First-principles data

| Crystal | Symmetry | System | experimental value | Theory | Remark | Result |
|---|---|---|---|---|---|---|
| Zn3Ir3Co2 | Pmmn, No. 59 | 2 + 2 superlattice | - | PBEsol+DMFT | - | theoretical band gap 0.00 eV |
| Fe3Co2Ir2Cu | P4mm, No. 99 | 1 + 1 superlattice | - | r2SCAN+SOC | - | electronic density of states near the Fermi level (within about 0.4 eV) 0.560 states/eV per atom; highest spin moment of any atom 3.102 Bohr magnetons; max. abs. orbital moment on a single atom 0.065 Bohr magnetons |
| germanium disulphide | I-42d, No. 122 | - | GeS2 (amorphous): shear modulus = 8.9 GPa, Young's modulus = 20 GPa | DFT-PBEsol | - | isotropic shear modulus μ (Hill approximation) 14.24 GPa; E_Hill 35.04 GPa; second-order elastic constant C11 41.65 GPa; second-order elastic constant C12 -1.35 GPa; second-order elastic constant C13 23.40 GPa; second-order elastic constant C33 41.21 GPa |
| MnP-type nickel monosilicide | Pnma, No. 62 | - | band gap = 0 eV (a metal, no gap) | LDA (VWN) | - | theoretical band gap 0.00 eV |
| NiAl2 | Fm-3m | - | - | DFT-PBEsol | - | V/N 14.9 Å3/atom |
| TaRh | P4/mmm, No. 123 | - | - | DFT-PBEsol | - | second-order elastic constant C33 429.1 GPa; second-order elastic constant C44 123.0 GPa; ν (Hill average) 0.339; polycrystalline longitudinal sound velocity 5.038 km/s; transverse acoustic velocity vT in polycrystalline form 2.485 km/s; θD from elastic constants 334.0 K |
| TiNbCu4Al2 | P4/mmm, No. 123 | 1 + 1 superlattice | - | WC | - | electronic density of states near the Fermi level (within about 0.4 eV) 0.575 states/eV per atom; spin polarization ratio near the Fermi energy 1.86 %; highest spin moment of any atom 0.518 Bohr magnetons |
| SbAs5 | Cm, No. 8 | - | - | DFT-PBEsol | - | average distance between As and its 2 nearest neighbours 2.564 Å |
| LaYCd6 | P4/mmm, No. 123 | 1 + 1 superlattice | - | PET-OMAD-S (machine-learned potential) | - | K0 56 GPa |
| Ti2TaNbBi2 | P2_1/m, No. 11 | 2 + 2 superlattice | - | DFT-HSE06 | - | heat of formation -0.03 eV per atom |
| Mg3ZnS4 | P-43m | - | - | DFT-HSE06 | - | heat of formation -1.39 eV per atom |
| LiCoIrSi | R-3m, No. 166 | 2 + 2 superlattice | - | DFT-PBEsol | - | K0 217 GPa |
| Ti4Fe2IrRh | P4/mmm, No. 123 | 1 + 1 superlattice | - | MACE-MPA-0 (machine-learned potential) | - | V/N 14.2 Å3/atom |
| InGa2P2Sb | Imm2, No. 44 | - | - | DFT-PBEsol | - | electronic density of states near the Fermi level (within about 0.4 eV) 0.050 states/eV per atom |
| IrSnPb | P4/mmm, No. 123 | 2 + 2 superlattice | - | DFT-PBEsol | - | heat of formation -0.08 eV per atom |
| Co2Ni2In2BiSb | Pm | 1 + 1 superlattice | - | rMGGAC | - | electronic density of states near the Fermi level (within about 0.4 eV) 0.650 states/eV per atom |
| MnNi2Pd2Cu3 | P4mm | 1 + 1 superlattice | - | PBEsol+SOC | - | electronic density of states near the Fermi level (within about 0.4 eV) 0.956 states/eV per atom; highest spin moment of any atom 3.311 Bohr magnetons; max. abs. orbital moment on a single atom 0.014 Bohr magnetons |
| YPd2SiP | I4mm, No. 107 | - | - | SevenNet-l3i5 (machine-learned potential) | - | V/N 17.0 Å3/atom |
| Sr2GaNbO6 | Fm-3m, No. 225 | - | - | DFT-PBEsol | - | V/N 12.2 Å3/atom |
| ScFeSiSe | C2/m, No. 12 | 2 + 2 superlattice | - | DFT-PBEsol | - | heat of formation -0.72 eV per atom |
| Ti4Fe3Ir | P4/mmm | - | - | DFT-PBEsol | - | electronic density of states near the Fermi level (within about 0.4 eV) 0.740 states/eV per atom; spin polarization ratio near the Fermi energy 26.13 %; highest spin moment of any atom 0.485 Bohr magnetons; magneto-crystalline anisotropy energy per atom (positive values indicate an easy axis) 0.001 meV/atom; E_MCA/V (easy axis positive) 0.007 MJ/m³; orbital magnetic moment μL of the most magnetic species 0.007 Bohr magnetons |
| Sc2NiRuGa2 | Pmma | 2 + 2 superlattice | - | SevenNet-l3i5 (machine-learned potential) | - | V/N 16.2 Å3/atom |
| LaYCo2Bi4 | P4/nmm | 2 + 2 superlattice | - | DFT-PBEsol | - | heat of formation -0.44 eV per atom |
| MgHfZr | P2_1/m, No. 11 | 2 + 2 superlattice | - | DFT-PBEsol | - | V/N 22.3 Å3/atom |
| TiRhCu2Ni2 | P-4m2, No. 115 | 2 + 2 superlattice | - | PET-OMat-S (machine-learned potential) | - | heat of formation -0.22 eV per atom |
| Mg2Rh2Ga3 | C2/m, No. 12 | - | - | DFT-PBEsol | - | heat of formation -0.54 eV per atom |
| TaNb | R-3m, No. 166 | - | - | PBEsol+DMFT | - | theoretical band gap 0.00 eV |
| Mn2Mo2Fe | P4/m, No. 83 | 1 + 1 superlattice | - | DFT-r2SCAN | doubtful | electronic density of states near the Fermi level (within about 0.4 eV) 0.827 states/eV per atom; spin polarization ratio near the Fermi energy 29.39 %; highest spin moment of any atom 2.556 Bohr magnetons |
| V3Mo3Sn2 | R-3 | 2 + 2 superlattice | - | DFT-PBEsol | - | K0 209 GPa |
| FeIr2Co | P4/mmm | - | - | r2SCAN+rVV10 | - | magnetization M 1.48 μB/atom |
| NbRuCoAl | F-43m | - | - | LDA+SOC | - | electronic density of states near the Fermi level (within about 0.4 eV) 0.783 states/eV per atom; highest spin moment of any atom 0.601 Bohr magnetons; max. abs. orbital moment on a single atom 0.016 Bohr magnetons |
| HfTiSeTe3 | Pm, No. 6 | - | - | r2SCAN+D3(BJ) | - | theoretical band gap 0.00 eV |